According to PBEsol+D3, the neutral indium self-interstitial in InAs (space group P3m1) (36-atom supercell, As-rich conditions) (remark: doubtful: it includes the strain energy of another functional's geometry) has a formation energy of 1.83 eV.

At the r²SCAN+D3(BJ) level, TiSn3S7Se (space group Cm) shows a lattice constant a of 12.61 Å, a lattice constant b of 7.270 Å, a lattice constant c of 5.940 Å, a density of 4.313 g/cm³, a mean distance to the nearest neighbour of 2.501 Å and a β of the conventional cell of 90.15 °.

According to PBE0@PBE, a neutral O vacancy in rutile GeO2 (space group P42/mnm) (24-atom cell) has a calculated widest gap near the Fermi level of 3.002 eV and a calculated gap between filled and empty levels of 3.002 eV. Measurements on undoped GeO2 (rutile, P42/mnm) find a band gap of 4.68 eV (10 K, optical absorption).

According to PBE, a sheet of CrNbSe4 (space group P2/m) (1 layer) has a net magnetic moment of 0.42 μB/atom.

According to rSCAN, a (010) surface slab of InGaN2 (thickness ≈ 12 Å, indices referred to the ordered cell, Y substituted for the outermost In) has an electron affinity of 2.20 eV.

At the r2SCAN level, the (11-20) surface of ScAl3N4 (space group P3m1) (4.8 Å slab) shows an ionization energy of 4.88 eV.

At the PET-MAD-S 1.6 (machine-learned potential) level, substitutional tantalum on the rhenium site in ReO3 (space group P6322) (biaxial ε_∥ = +1.5% on (0001), doping level 1/6) shows a substitution energy of -4.07 eV.

At the PBEsol level, a neutral Bi vacancy in Bi2O2S (space group P-3m1) (30-atom cell, from the pure elements) shows a formation energy of 4.79 eV.